Simulation summary

crystal & space group & observed & method & bulk modulus [GPa] \\
\hline
CuCo$_{4}$Ni$_{3}$ & #115 & - & PET-OMat-S (machine-learned potential) & 180 \\
FeOCl-type ZrNI & - & - & MACE-MPA-0+D3(BJ) (machine-learned potential) & 62 \\
fluorite-type PtSn$_{2}$ & - & - & GGA-PBEsol & 106 \\
norsethite BaMgC$_{2}$O$_{6}$ & #166 & BaMgC2O6 (R-3c): bulk modulus 66.2 GPa (single crystal, single-crystal X-ray diffraction in a diamond-anvil cell) & GGA-PBEsol & 80 \\
V & #229 & bulk modulus 161.9 GPa (isothermal) & GGA-PBE & 182 \\
C15 CaAl$_{2}$ & #227 & bulk modulus 47 GPa & GGA-PBE & 56 \\
ZrGeO4 & Cmmm & ZrGeO4 (I41/a): bulk modulus 238 GPa & r²SCAN & 230 \\
SnMoS4 & P2/m & - & LDA & 55 \\
In$_{2}$GaYN$_{4}$ & #6 & - & MACE-MPA-0 (machine-learned potential) & 107 \\
AlGa$_{2}$PAs$_{2}$ & #44 & - & GGA-PBEsol & 76 \\
SbAlNP & #160 & - & PET-MAD-S 1.6 (machine-learned potential) & 79 \\
Ga2NP & P-4m2 & - & GGA-PBEsol & 118 \\